Calculated properties

CuReO₄ (copper(I) perrhenate) (Cmcm, No. 63)
functional: r²SCAN
formation energy: -1.42 eV/atom

HgRh₂S₄ (P2/m, No. 10)
functional: r²SCAN
shear modulus: 18 GPa
Young's modulus: 48 GPa

TlSe-type InGaTe₂(110) surface (I4/mcm, No. 140)
functional: r2SCAN+rVV10
surface energy: 0.29 J/m2

Be₄B₆O₁₃ (R3m, No. 160)
functional: HSE06
calculated least direct gap: 8.59 eV
density: 2.90 g/cm³
energy above competing phases: 53 meV/atom

In₃Se₂S (Pnnm, No. 58)
functional: r2SCAN+rVV10
bulk modulus: 33 GPa

GdAg₁₆Al₇B₈O₃₂ (I4̄, No. 82)
functional: r²SCAN
bulk modulus: 149 GPa

ZnV₂O₆ (zinc metavanadate) (Pbcn, No. 60)
functional: r2SCAN+rVV10
bulk modulus: 170 GPa
measured: ZnV2O6 (monoclinic ambient phase, C2/m): bulk modulus = 129 GPa (300 K, high-pressure synchrotron powder XRD)

Mn₅Si₃C (P6₃/mcm, No. 193)
functional: r²SCAN
formation energy: -0.25 eV/atom